Calculated properties

Crystal	Space group	Case	Functional	Remark	Result	lab value
HfSnSe2Te2	Pm	sheet, 2 layers	r2SCAN+D3(BJ)	-	calculated E_gap 0.0 eV	-
Ta2NbN3	P-6	W substitutional on Ta (3-fold site), 1-in-12 replacement	PET-MAD-S 1.6 (machine-learned potential)	-	ΔE_sub 1.6 eV	-
ordered W0.5Mo0.5	-	slab model of the (010) surface, roughly 9 Å in thickness, corresponding to a {110} face of the cubic parent	SCAN	-	DOS within ~0.2 eV of EF 0.771 states/eV per atom	-
WMo3Te2S6	Pm	-	LDA	-	hole effective mass (harmonic mean over directions) 0.963 m_e	-
alpha-germanium monoselenide	-	2D sheet, number of layers: 1	LDA	-	ionization energy 4.4 eV	GeSe (orthorhombic (GeS-type, Pnma)): ionisation energy = 5.47 eV (photoemission)
Ni3Ga2Sb2	C2/m	-	MACE-MPA-0 (machine-learned potential)	-	G_Hill 28.77 GPa; Hill Young's modulus EH 76.24 GPa	-
Ta2O5	Cmmm	(010) surface, 6.6 Å film	HSE06@PBE	-	calculated direct gap Eg,dir 4.801 eV	bulk Ta2O5 (Amm2): band gap = 4.0 eV (powder, diffuse reflectance)
cobalt disilicide	-	slab model of the (111) surface, ≈9 Å thick, Si → V substitution at the outermost Si sites	GGA-PBEsol	-	work function φ 3.3 eV	-
L12 Pd3Au	Pm-3m	(111) surface, t_film = 4.5 Å	GGA-PBE	-	work function φ 5.3 eV	-
calcium zirconium sulfide	Pnma	(010) surface, t_film = 5.5 Å	GGA-PBEsol	-	surface energy σ 1.0 J/m2	-
Hf2Al3	Fdd2	(100) surface, t_film = 9.5 Å	LDA	-	DOS within ~0.2 eV of EF 0.733 states/eV per atom	-
CrMnTe2	P4/mmm	(110) surface, t_film = 5.7 Å	GGA-PBE	-	mean nearest-neighbor separation 2.756 Å; slab thickness between the outermost nuclei 3.284 Å; min. internuclear distance 2.752 Å	-
PtCuAl2	P4mm	-	BLYP	-	DOS within ~0.4 eV of EF 0.312 states/eV per atom	-
CeB6	Pm-3m	(111) surface, 4.7 Å film	r²SCAN	doubtful	DOS within ~0.2 eV of EF 0.320 states/eV per atom; spin polarisation in the vicinity of the Fermi level 67.65 %	-
Y2O3	-	(0001) film, about 10 Å thick, with Sc for the outermost Y	GGA-PBEsol	-	calculated direct gap Eg,dir 3.376 eV	-
SnPtS4	-	2D sheet	r²SCAN	-	CBM depth below vacuum 5.0 eV	-
Fe3MnPtNi	P4mm	(110) surface, t_film = 7.2 Å	r²SCAN	doubtful: it includes the strain energy of another functional's geometry	surface energy σ 2.0 J/m2	-
Rb2Sn2Cl5Br	Cmmm	-	SCAN	doubtful: it includes the strain energy of another functional's geometry	formation enthalpy -1.5 eV atom⁻¹	-
L10-ordered MnGa	-	neutral vacant Mn site, 32-site supercell, μ_Ga at the Ga-rich limit	vdW-DF-C09	doubtful: it includes the strain energy of another functional's geometry	formation energy 0.6 eV	-
InAlN2	Pmc21	-	MACE-MPA-0 (machine-learned potential)	-	formation enthalpy -0.7 eV atom⁻¹	-
TaNbAsP	Pc	(010) surface, 9.6 Å film	PET-MAD-S 1.6 (machine-learned potential)	-	surface energy σ 1.9 J/m2	-
ordered Hg0.25Zn0.75S	P-4m2	neutral vacant Hg site, (001) biaxial strain ε = +1.2% (indexed on the ordered crystal's axes), 32 atoms per cell	PBEsol+D3(BJ)	doubtful	total magnetic moment per cell 0.396 μ_B; maximum local spin moment 0.042 μ_B	-
AuAg2	P-3m1	(10-11) surface, 9.6 Å film	GGA-PBEsol	-	calculated E_gap 0.0 eV	-
chalcopyrite ZnSnP2	I-42d	(110) surface, 4.0 Å film	GGA-PBEsol	-	surface energy σ 0.7 J/m2	-
B11SiAs2	P1	pair in the far arrangement	r²SCAN	doubtful: the reference from which the result counts may be unsound	pair interaction energy (negative = attractive) 1.149 eV	-
InGaPAs	R3m	(11-20) surface, t_film = 6.2 Å	r2SCAN+D3(BJ)	-	CBM depth below vacuum 4.6 eV	-
Ni2Cu3	C2/m	(001) surface, t_film = 4.0 Å	GGA-PBE	-	surface energy σ 2.3 J/m2	-
PbCdI4	P2/m	-	LDA	-	calculated direct gap Eg,dir 2.373 eV	-
Mg7ZnO8	P2/m	Li substituting for Mg (site 3 of 5), 14.3% Li	SCAN	-	total magnetic moment per cell 1 μ_B; maximum local spin moment 0.194 μ_B	-
hexagonal lutetium disilicide	-	(11-20) surface, t_film = 8.2 Å	GGA-PBEsol	-	calculated E_gap 0.0 eV	-
GeSi4C	P3m1	neutral vacant Si site (site 4 of 4), 24-site supercell	r²SCAN	-	mean outward NN displacement Δr around the defect -0.186 Å; maximum atomic displacement in the host lattice 0.194 Å	-
ordered MoS0.5Se1.5	P3m1	Re substitutional on Mo (next to 6 Se), 1-in-8 replacement	PBE+D3(BJ)	-	lattice parameter a 3.227 Å; c-axis lattice parameter 12.53 Å; average distance from the impurity site to the 6 nearest atoms 2.518 Å; relative change in volume per atom -1.365 %	-